Calculated properties

Q: What does r2SCAN meta-GGA give for GeSi7 (P-4m2) (+1.5% biaxial strain in the (001) plane) (remark: without LO-TO splitting)?
A: The highest Γ-point phonon frequency is 500 cm⁻¹.

Task: estimate the DFT (PBEsol) result for trigonal GaAl₃As₃Sb (P3m1) (under biaxial strain of +2.4% in the (0001) plane) (remark: without LO-TO splitting).
Answer: highest Γ-point phonon frequency 353 cm⁻¹

Task: estimate the SG4 result for CsCl-type PdAl (under biaxial strain of +2.4% in the (001) plane, other dimensions fixed) (remark: without LO-TO splitting).
Answer: highest Γ-point phonon frequency 214 cm⁻¹

As measured, VS2 (P-3m1) has a highest zone-centre phonon of 390 cm⁻¹ (powder, 5 K, far-infrared absorption in a CsI pellet).
Task: estimate the rVV10 result for VS2 (R3m) (remark: without LO-TO splitting).
Answer: highest Γ-point phonon frequency 391 cm⁻¹

Task: estimate the HISS result for Mo2GaC (R3m) (remark: without LO-TO splitting).
Answer: highest Γ-point phonon frequency 692 cm⁻¹

Q: What does HSE06 hybrid DFT give for cubic AgSeF₆ (Fm3̄m) (lattice fixed to that of AgTeF₆) (remark: without LO-TO splitting)?
A: The highest Γ-point phonon frequency is 513 cm⁻¹.

Q: What does HSE06 hybrid DFT give for tetragonal TiMo₅Ge₂ (P4̄m2) (remark: without LO-TO splitting)?
A: The highest Γ-point phonon frequency is 350 cm⁻¹.

Task: estimate the r2SCAN meta-GGA result for orthorhombic LaLuCo₂Si₂ (Imma) (uniaxial [100] strain of +2.4%) (remark: without LO-TO splitting).
Answer: highest Γ-point phonon frequency 386 cm⁻¹